BrMg₃N (R3m) was studied in r²SCAN, where its formation energy per atom equals -0.7 eV/atom.
Within r²SCAN, Au₄CoPd₂Zn₅ (P4/mmm) is found to have a formation energy per atom of -0.3 eV/atom.
MoNaO₆Re₂ (P1̄) (without spin polarization) was studied in r²SCAN, where its formation energy per atom equals -1.8 eV/atom.
Se₇Sn₃ (P3̄m1) was studied in r2SCAN+rVV10, where its formation energy per atom equals -0.4 eV/atom.
Within r2SCAN+rVV10, Mn₃P₄RuTi (Cmcm) is found to have a formation energy per atom of -0.6 eV/atom.
Within r²SCAN, Cu₈Si (Fm3̄m) is found to have a formation energy per atom of 0.0 eV/atom.
Within r²SCAN, niobium oxyphosphate (P4₂/m) is found to have a formation energy per atom of -2.4 eV/atom.
chalcopyrite AuInTe₂ was studied in r2SCAN+rVV10, where its formation energy per atom equals -0.2 eV/atom.
Within r²SCAN, CrO₄Ti (I4₁md) is found to have a formation energy per atom of -2.7 eV/atom.
zirconyl oxalate (C2/c) was studied in r2SCAN+rVV10, where its formation energy per atom equals -2.1 eV/atom.
MnFeXeF8 (P2/m) was studied in r2SCAN+rVV10, where its formation energy per atom equals -2.2 eV/atom.
Within r2SCANh, antimony(V) oxide (C2/c) is found to have a formation energy per atom of -1.4 eV/atom. In experiments on Sb2O5 (C2/c), the formation enthalpy is -971.9 kJ/mol (298 K, Barin thermochemical tables).
silver(I) fluoride (P6₃/mmc) was studied in r²SCAN, where its formation energy per atom equals -1.1 eV/atom. Experiment gives AgF (NaCl type, Fm-3m) a formation enthalpy of -48.5 kcal/mol (298 K).
yttrium metaborate (C2/c) was studied in r2SCAN+rVV10, where its formation energy per atom equals -3.0 eV/atom.
MoO₆SiSr (Pc) was studied in r²SCAN, where its formation energy per atom equals -2.8 eV/atom.
Within r2SCAN+rVV10, Cu₂LaNi (Pmma) is found to have a formation energy per atom of -0.2 eV/atom.